Calculated properties

Experimentally, Sb2Te2Se (R-3m) has a = 4.178, c = 29.896 Å (rhombohedral tetradymite, 300 K, hexagonal setting, powder XRD). Within optB86b-vdW, tetradymite-type Sb₂Te₂Se is found to have a lattice constant a of 4.225 Å and a lattice constant c of 29.870 Å.
When CuBr (F-43m) is measured, a = 5.69 Å (zinc blende, 300 K, X-ray diffraction). Within r2SCAN+D4, γ-CuBr (F-43m) is found to have a lattice constant a of 5.627 Å.
Measurements on Pd (Fm-3m) find a = 3.891 Å. Within r2SCANh, Pd (Fm3̄m, no. 225) is found to have a lattice constant a of 3.906 Å.
Measurements on TiBr2 (P-3m1) find a = 3.629, c = 6.492 Å (CdI2 type). Within BLYP, TiBr₂ (P3̄m1, no. 164) (remark: it relaxed far from the starting structure) is found to have a lattice constant a of 3.914 Å and a lattice constant c of 12.343 Å.